[WC] K5Cl3Br2 (space group R-3m), +1.2% shear strain between [0001] and [11-20]: hole eff. mass (directional harmonic avg.) = 2.333 m0
[SCAN] cubic Br₃CsPb (space group Pm3̄m), on the lattice of CsPbI3: hole eff. mass (directional harmonic avg.) = 0.281 m0; vs measured: unstrained Br3CsPb (Pnma): hole mass 0.26 m_e (angle-resolved photoelectron spectroscopy)